Q: What does r2SCAN give for hafnium rhenium silicide (HfReSi) (P6̄2m)?
A: The crystal density is 13.89 g cm⁻³, the mean nearest-neighbor separation is 2.574 Å, the length of lattice vector a is 6.935 Å, the c is 3.383 Å and the average of the 11 shortest interatomic distances from the Hf site is 2.849 Å.
Measurements on HfReSi (P-62m) find a = 6.924, c = 3.389 Å (X-ray powder diffraction).

Task: estimate the SevenNet-0+D3(BJ) (machine-learned potential) result for SrTaNO₂ (P4mm).
Answer: ΔH_f -2.48 eV atom⁻¹